DFT-PBEsol gives TaRuCoAl [P4mm] an in-plane ρ0 × λ (⊥ c) of 10.05 10⁻¹⁶ Ω m², a ρλ along the c-axis of 49.43 10⁻¹⁶ Ω m², a Poisson's ratio (Voigt–Reuss–Hill average) of 0.314, a longitudinal acoustic velocity (polycrystalline average) of 5.606 km s⁻¹, a transverse acoustic velocity vT in polycrystalline form of 2.920 km s⁻¹ and a Debye temperature derived from elastic moduli of 407.2 K.
DFT-PBEsol gives hcp Cd (under 2 GPa) an in-plane ρ0 × λ (⊥ c) of 12.49 10⁻¹⁶ Ω m² and a ρλ along the c-axis of 10.42 10⁻¹⁶ Ω m².
DFT-PBEsol predicts that BeAu2 [I4/mmm, No. 139] has an in-plane ρ0 × λ (⊥ c) of 8.637 10⁻¹⁶ Ω m² and a ρλ along the c-axis of 9.147 10⁻¹⁶ Ω m².
DFT-PBE gives trigonal BaSi2 [P-3m1] an in-plane ρ0 × λ (⊥ c) of 22.77 10⁻¹⁶ Ω m² and a ρλ along the c-axis of 30.01 10⁻¹⁶ Ω m².
DFT-PBE predicts that D022-TiGa3 [I4/mmm] has an in-plane ρ0 × λ (⊥ c) of 14.17 10⁻¹⁶ Ω m² and a ρλ along the c-axis of 15.65 10⁻¹⁶ Ω m².
DFT-PBE gives α-Ti [P63/mmc] an in-plane ρ0 × λ (⊥ c) of 12.43 10⁻¹⁶ Ω m² and a ρλ along the c-axis of 9.886 10⁻¹⁶ Ω m².
DFT-PBE predicts that HfZrCN [P3m1, No. 156] (in the unit cell of HfMoCN) has an in-plane ρ0 × λ (⊥ c) of 15.94 10⁻¹⁶ Ω m² and a ρλ along the c-axis of 7.518 10⁻¹⁶ Ω m².
As measured, Be (P63/mmc) has a Poisson's ratio of 0.08 (I-70-A optical grade), a longitudinal speed of sound of 12.89 km/s (polycrystal, 295 K), a transverse speed of sound of 8880 m/s (293 K) and a Debye temperature of 1440 K (hcp). DFT-PBEsol gives Be [P6_3/mmc, No. 194] an in-plane ρ0 × λ (⊥ c) of 17.08 10⁻¹⁶ Ω m², a ρλ along the c-axis of 23.28 10⁻¹⁶ Ω m², a Poisson's ratio (Voigt–Reuss–Hill average) of 0.055, a longitudinal acoustic velocity (polycrystalline average) of 13.23 km s⁻¹, a transverse acoustic velocity vT in polycrystalline form of 9.076 km s⁻¹ and a Debye temperature derived from elastic moduli of 1480 K.